crystal	symmetry	case	method	remark	result	expt.
CsCl-type RbBr	Pm-3m	(110) surface, 11.5 Å film	DFT-PBEsol	-	electron affinity 1.6 eV	-
triclinic InGa3GeO8	P1	O_i^{0}, 26-atom host supercell	DFT (LDA)	-	largest shift of a host atom 0.993 Å	-
hexagonal MgSnN2 (11-20)	P-6m2	7.5 Å thick layer	DFT-PBE	doubtful	density of states within about 0.2 eV of the Fermi level 0.065 states/eV per atom	-
trigonal Ga3PAs2	P3m1	V_As^{0} (site 2 of 2), 24-atom host supercell	DFT-PBE	-	mean outward shift of the defect site's first shell of neighbours -0.140 Å; largest shift of a host atom 0.251 Å	-
orthorhombic CsHgSbS3	Cmc21	-	HSE06@PBE	-	calculated band gap 2.0 eV	-
monoclinic La2Pt3AuSi4	C2	N_i^{0}, supercell size: 30 atoms, reference: pure elements	MACE-MPA-0 (machine-learned potential)	-	formation energy 0.2 eV	-
tetragonal Pd5Pt3	I4/mmm	-	DFT-PBEsol	-	density 15.81 g/cm³; mean distance to the nearest neighbour 2.747 Å; lattice constant a 5.500 Å; lattice constant c 7.762 Å; mean distance from Pt to its 12 nearest neighbours 2.748 Å; mean distance from Pd to its 12 nearest neighbours 2.748 Å	-
Ta4InTe4Se4	F-43m	(001) surface, 16.8 Å film	DFT (LDA)	-	density of states within about 0.2 eV of the Fermi level 0.467 states/eV per atom	-
monoclinic InAlGa2P4 (010)	Cm	5.9 Å thick layer	DFT-PBEsol	doubtful: it includes the strain energy of another functional's geometry	surface energy 0.8 J/m²	-
InAl2	P-3m1	(10-10) surface, 13.3 Å film	DFT-PBEsol	-	surface energy 0.5 J/m²	-
rhombohedral GaBAsSb	R3m	-	PBE+D3(BJ)	doubtful: it includes the strain energy of another functional's geometry	formation energy 0.1 eV per atom	-
Hf2Ti2CN	Pm	V substituting for Hf (next to 2 C and 1 N), 12.5% V	DFT-PBE	-	lattice constant a 5.154 Å; lattice constant b 3.179 Å; lattice constant c 5.154 Å; mean distance from the doped site to its 3 nearest neighbours 2.112 Å; change in volume per atom -2.250 %	-
trigonal W2Mo2S5Se3	P3m1	V_W^{0} (site 1 of 2), 36-atom host supercell	r²SCAN+rVV10	doubtful: the moment doesn't fit the electron count, so bands are partly filled on this k-mesh	net spin moment of the cell 0.922 μB; largest spin moment on one atom 0.104 μB	-
hexagonal Ti6BGa2	P-62m	-	DFT (LDA)	doubtful: it includes the strain energy of another functional's geometry	formation energy -0.5 eV per atom	-
MnFe2Ni3	Pmmm	(110) surface, 8.1 Å film	PET-OMat-S (machine-learned potential)	-	surface energy 2.0 J/m²	-
SrCuP	P63/mmc	Ge substituting for P, 1 in 8	r²SCAN+D3(BJ)-ATM	-	density of states within about 0.4 eV of the Fermi level 0.136 states/eV per atom	-
orthorhombic Ta2NbN3	Imm2	-	DFT (r2SCAN)	-	calculated band gap 0.0 eV	-
monoclinic BaS2	C2/c	As_S, doped with 6.25% arsenic	DFT-PBEsol	doubtful	net spin moment of the cell 1 μB	-
GeS2	-	Ge_S^{0} in a sheet, 36-site supercell, μ_S at the S-rich limit	SevenNet-0 (machine-learned potential)	-	formation energy 1.6 eV	-
orthorhombic SnGeTe2	Pmn21	-	LDA (VWN)	-	density of states within about 0.4 eV of the Fermi level 0.089 states/eV per atom	-
tetragonal LaC2	I4/mmm	(001) surface, 6.5 Å film	DFT (r2SCAN)	-	calculated band gap 0.0 eV	bulk LaC2 (I4/mmm): band gap 0 eV (a metal, no gap)
PdPtCl4	-	2D form	DFT (LDA)	doubtful: it includes the strain energy of another functional's geometry	formation energy -0.5 eV per atom	-
Nb2CN	P3m1	(11-20) surface, 9.8 Å film	PW91	doubtful: it includes the strain energy of another functional's geometry	surface energy 1.5 J/m²	-
rhombohedral ZnSiO3	R32	Ga_Si, sublattice concentration 1/8	PBEsol+D3(BJ)	doubtful: it includes the strain energy of another functional's geometry	substitution energy 3.6 eV	-